{"compound": "Mg5GaSn", "space_group": "P4/mmm", "system": "In substituting for Ga, 1 in 8", "method": "HISS", "remark": "doubtful", "density of states within about 0.4 eV of the Fermi energy [states/eV per atom]": 0.222}
{"compound": "Ga5N2P2Sb", "space_group": "Cm", "system": "neutral P vacancy (site 2 of 2), 30-atom cell", "method": "LDA", "density of states within about 0.4 eV of the Fermi energy [states/eV per atom]": 0.202}
{"compound": "hexagonal Ba-Zn-Ga compound BaZnGa", "space_group": "#187", "method": "WC", "density of states within about 0.4 eV of the Fermi energy [states/eV per atom]": 0.781}
{"compound": "Mg3Zr2", "space_group": "R-3m", "system": "Cd substituting for Mg (next to 9 Mg and 3 Zr), 8.33% Cd", "method": "HSE06", "density of states within about 0.4 eV of the Fermi energy [states/eV per atom]": 0.525}
{"compound": "rhombohedral Co-Cu-Al compound Co₃Cu₂Al₂", "space_group": "#160", "system": "Ir dopant on a Co site (site 1 of 3), 8.33% Ir doping", "method": "r2SCAN", "density of states within about 0.4 eV of the Fermi energy [states/eV per atom]": 0.600, "spin polarization P close to the Fermi level [%]": -44.54, "net spin magnetic moment per cell [μB]": 19.86, "largest single-site spin moment (m_max) [μB]": 2.008}
{"compound": "monoclinic NiAg₂CuO₄ (nickel silver copper oxide)", "space_group": "#10", "system": "Pt dopant on a Ni site, 1 out of 4", "method": "PBEsol", "density of states within about 0.4 eV of the Fermi energy [states/eV per atom]": 0.502, "spin polarization P close to the Fermi level [%]": -14.96, "net spin magnetic moment per cell [μB]": 2.696, "largest single-site spin moment (m_max) [μB]": 0.453}
{"compound": "tetragonal Mo-Cu-Al compound Mo₅CuAl₂", "space_group": "#115", "system": "neutral Al vacancy, 32-atom simulation cell", "method": "PBEsol", "density of states within about 0.4 eV of the Fermi energy [states/eV per atom]": 0.674}
{"compound": "rhombohedral CsTcCl₆ (cesium technetium chloride)", "space_group": "#166", "system": "Ba dopant on a Cs site, 1 out of 4", "method": "r2SCAN", "remark": "doubtful: the average over energy may be far from the value at the Fermi level itself, and can even change the other way", "density of states within about 0.4 eV of the Fermi energy [states/eV per atom]": 0.897}
{"compound": "Y4AgIn", "space_group": "P4/mmm", "system": "Cu substituting for Ag, 1 in 4", "method": "r2SCAN+SOC", "density of states within about 0.4 eV of the Fermi energy [states/eV per atom]": 1.126}
{"compound": "tetragonal Ni-Cu compound Ni₄Cu₅", "space_group": "#139", "system": "Mn dopant on a Ni site, 1 out of 12", "method": "r2SCAN", "density of states within about 0.4 eV of the Fermi energy [states/eV per atom]": 0.720, "spin polarization P close to the Fermi level [%]": -47.33, "net spin magnetic moment per cell [μB]": 8.809, "largest single-site spin moment (m_max) [μB]": 3.737}
{"compound": "tetragonal Ca₂MgPd₄Sb₃ (calcium magnesium palladium antimonide)", "space_group": "#115", "system": "neutral Mg-on-Pd antisite (site 2 of 3), 30-atom simulation cell", "method": "GAM", "density of states within about 0.4 eV of the Fermi energy [states/eV per atom]": 0.435}
{"compound": "orthorhombic V-W-Ir compound VW₃Ir₄", "space_group": "#44", "method": "HISS", "density of states within about 0.4 eV of the Fermi energy [states/eV per atom]": 0.408}
{"compound": "MoPd3Rh5", "space_group": "Imm2", "method": "optB88-vdW", "density of states within about 0.4 eV of the Fermi energy [states/eV per atom]": 1.034}
{"compound": "hexagonal ZnHf₄N₂S", "space_group": "#187", "system": "Se dopant on a N site, 1 out of 8", "method": "PBEsol", "density of states within about 0.4 eV of the Fermi energy [states/eV per atom]": 0.353}
{"compound": "tetragonal Sr-La-Bi compound SrLa₂Bi₉", "space_group": "#123", "method": "EV93", "density of states within about 0.4 eV of the Fermi energy [states/eV per atom]": 0.566}
{"compound": "hexagonal ZrTe (zirconium monotelluride)", "space_group": "#187", "system": "Ca dopant on a Zr site, 25% Ca doping", "method": "v2-sregTM", "density of states within about 0.4 eV of the Fermi energy [states/eV per atom]": 0.711}
{"compound": "hexagonal ordered Hf₀.₅Zr₀.₅As₀.₅P₀.₅", "space_group": "#186", "system": "Nb dopant on a Zr site, 1 out of 8", "method": "PBEsol", "density of states within about 0.4 eV of the Fermi energy [states/eV per atom]": 0.263}
{"compound": "Al4NPAs2", "space_group": "Pmm2", "method": "PBEsol", "density of states within about 0.4 eV of the Fermi energy [states/eV per atom]": 0.055}
{"compound": "tetragonal EuTa₂O₆ (europium tantalum oxide)", "space_group": "#123", "system": "neutral Ta-on-Eu antisite, 36-atom simulation cell", "method": "PBEsol", "density of states within about 0.4 eV of the Fermi energy [states/eV per atom]": 0.764, "spin polarization P close to the Fermi level [%]": 75.42, "net spin magnetic moment per cell [μB]": 21.73, "largest single-site spin moment (m_max) [μB]": 6.632}
{"compound": "Ba2AgHg3Ga6", "space_group": "P-6m2", "method": "PBEsol", "density of states within about 0.4 eV of the Fermi energy [states/eV per atom]": 0.363, "highest phonon frequency at q = 0 for the cell used in the calculation [cm^-1]": 184.6}
{"compound": "triclinic ordered Hf₀.₅Zr₄.₅Ga₃O", "space_group": "#1", "system": "well-separated dopants", "method": "r2SCAN", "density of states within about 0.4 eV of the Fermi energy [states/eV per atom]": 0.541, "pairwise interaction energy ΔE_int (positive = repulsive) [eV]": -0.181}
{"compound": "MAX-phase GaTi₂N", "system": "Ag dopant on a Ti site, 1 out of 16", "method": "r2SCAN", "density of states within about 0.4 eV of the Fermi energy [states/eV per atom]": 0.389}
{"compound": "tetragonal Hf₄NiSi (hafnium nickel silicide)", "space_group": "#124", "method": "r2SCAN-L", "density of states within about 0.4 eV of the Fermi energy [states/eV per atom]": 0.942}
{"compound": "mitrofanovite Pt3Te4", "space_group": "R-3m", "system": "Sc substituting for Pt (next to 3 Pt and 3 Te), 1 in 12", "method": "PBEsol", "density of states within about 0.4 eV of the Fermi energy [states/eV per atom]": 0.394}
{"compound": "tetragonal Ta-Mn-In compound Ta₂MnIn", "space_group": "#123", "method": "PBEsol", "density of states within about 0.4 eV of the Fermi energy [states/eV per atom]": 0.717}
{"compound": "Sr2NiCu", "space_group": "R3m", "system": "neutral Sr vacancy (site 2 of 2), 28-atom cell", "method": "r2SCAN", "density of states within about 0.4 eV of the Fermi energy [states/eV per atom]": 0.670}
{"compound": "rhombohedral Ru-Ni-Al compound Ru₆NiAl₇", "space_group": "#148", "system": "Sn dopant on an Al site (next to 2 Ni and 6 Ru), 1 out of 14", "method": "TM", "density of states within about 0.4 eV of the Fermi energy [states/eV per atom]": 0.653}
{"compound": "tetragonal Ta-Nb-Rh compound TaNb₂Rh₃", "space_group": "#123", "system": "neutral Ta-on-Nb antisite, 24-atom simulation cell", "method": "HSE06", "density of states within about 0.4 eV of the Fermi energy [states/eV per atom]": 0.662}
{"compound": "CaMn2Bi2", "space_group": "P21/m", "method": "r2SCAN+rVV10", "remark": "not the ground state", "density of states within about 0.4 eV of the Fermi energy [states/eV per atom]": 0.391, "spin polarization P close to the Fermi level [%]": 18.53, "largest single-site spin moment (m_max) [μB]": 4.339, "experimental value": "CaMn2Bi2 (trigonal CaAl2Si2-type, P-3m1): ordered moment 3.85 μB (for Mn, neutron diffraction)"}
{"compound": "hexagonal Pt-Zn-Sn compound Pt₂Zn₃Sn₂", "space_group": "#194", "system": "Al dopant on a Zn site (9-fold site), 1 out of 18", "method": "HSE06", "density of states within about 0.4 eV of the Fermi energy [states/eV per atom]": 0.219}
{"compound": "CaRu2Zn2B", "space_group": "P4/mmm", "system": "neutral B vacancy, 24-atom cell", "method": "HSE06", "density of states within about 0.4 eV of the Fermi energy [states/eV per atom]": 0.585}
{"compound": "monoclinic Ba₂AuS₃ (barium gold sulfide)", "space_group": "#12", "system": "Bi dopant on an Au site, 1 out of 5", "method": "WC", "density of states within about 0.4 eV of the Fermi energy [states/eV per atom]": 0.115}